Calculated properties

1. SbAsP<sub>6</sub> [#146]: r2SCAN+D3(BJ) (remark: doubtful) directionally averaged hole effective mass (harmonic mean) 0.553 m_0
2. HfV<sub>2</sub>MoO<sub>6</sub> [#146], tantalum dopant on a vanadium site (site 1 of 2), 1 in 8: DFT-r2SCAN (remark: doubtful: two programs disagree under PBEsol) unit-cell edge length a 5.192 Å, c-axis length 14.60 Å, average distance from the impurity site to the 6 nearest atoms 2.025 Å
3. PtAg<sub>15</sub> [#187], neutral silver vacancy (site 4 of 5), 32-atom cell, Pt-rich: DFT-HSE06 (remark: doubtful: it includes the strain energy of another functional's geometry) formation enthalpy 0.54 eV
4. MnAl6Si2 [P-62m], (10-10) surface, 5.9 Å film: PBEsol+DMFT maximum long-time d-shell magnetic moment in the paramagnetic phase 1.135 μB, maximum short-time (τ = 0) d-shell moment 2.084 μB
5. MnBiVO<sub>5</sub> [#1], chromium dopant on a manganese site, 1 in 4: DD-r2SCANH computed widest band gap in the vicinity of the Fermi level 2.513 eV, computed electronic gap between occupied and empty levels 2.513 eV, total spin magnetic moment of the cell 1 μB, largest local magnetic moment (spin contribution) 4.385 μB; vs experiment: undoped MnBiVO5 (P-1): band gap 1.8 eV (powder, diffuse reflectance)
6. PtAg<sub>5</sub>, (10-10)-oriented film, about 13 Å thick ({11-20} on the underlying hexagonal axes), with Hg for the outermost Ag: HISS vacuum work function 4.11 eV
7. TaWMo<sub>2</sub>Se<sub>8</sub> [#8], bismuth dopant on a molybdenum site (site 1 of 2), 1 in 4: HSE06+D3(BJ) (remark: doubtful: the cells may differ in a second way, such as a distortion that only some of them made, so their differences needn't come from the stated change) electronic DOS in a window of about ±0.4 eV centered on the Fermi energy 0.278 states/eV per atom
8. BaAuSn [#194]: DFT-r2SCAN electronic DOS in a window of about ±0.4 eV centered on the Fermi energy 0.783 states/eV per atom